First-principles data

Crystal	Space group	Case	lab value	Theory	Remark	Refractive index	Birefringence
monoclinic Ba3O15Sr2Ti5	C2/m	-	Ba0.6Sr0.4TiO3 (alloy, Pm-3m): refractive index = 2.25 (film, at 800 nm, Mn-doped)	HSEsol	of the electrons alone, at long wavelengths	2.31	0.00286
CsCl-type thallium bromide	-	on the r2SCAN+rVV10 structure	refractive index = 2.371	r2SCAN with spin-orbit coupling, by independent particles and with the shift to HSE06's gap, at long wavelengths	-	2.45	0.000
wurtzite gallium nitride	P63mc	-	refractive index = 2.35 (wurtzite, at 1000 nm)	PBEsol	of the electrons alone, at long wavelengths	2.43	0.0378
chalcopyrite ZnSnP2	I-42d	-	-	r2SCAN+D3	of the electrons alone, at long wavelengths	3.24	0.00154
cubic CdCu3O12Ti4	Im-3	on the r2SCAN structure	-	HSE06	on the structure from r²SCAN, of the electrons alone, at long wavelengths	2.45	0.000
alpha-alumina	-	on the r2SCAN structure	refractive index = 1.77 (sapphire, visible), size of the birefringence = 0.008 (corundum, ruby and sapphire varieties)	PBEsol	on the structure from r²SCAN, of the electrons alone, at long wavelengths	1.81	0.00946
spinel cobalt chromite	-	on the r2SCAN+U structure	-	r2SCAN+U with independent particles and r2SCAN+U's gap, at long wavelengths	-	2.28	0.000
monoclinic LiNb3O8 (lithium triniobate)	P21/c	on the r2SCAN+rVV10 structure	-	r2SCAN	of the electrons alone, at long wavelengths	2.28	0.101
zincochromite (zinc chromite)	-	-	-	PBEsol	of the electrons alone, at long wavelengths	2.53	0.000
scheelite-type CaMoO4	I41/a	-	refractive index = 1.97 (powellite, at 589 nm, anisotropic crystal), size of the birefringence = 0.011 (powellite, at 589 nm)	revPBE	of the electrons alone, at long wavelengths	1.93	0.00165
BaNiF4	Cmc21	on the r2SCAN structure	-	HSE06	on the structure from r²SCAN, of the electrons alone, at long wavelengths	1.55	0.0402
KTA (potassium titanyl arsenate)	-	-	size of the birefringence = 0.0863 (at 1064 nm)	HSEsol	of the electrons alone, at long wavelengths	1.80	0.0963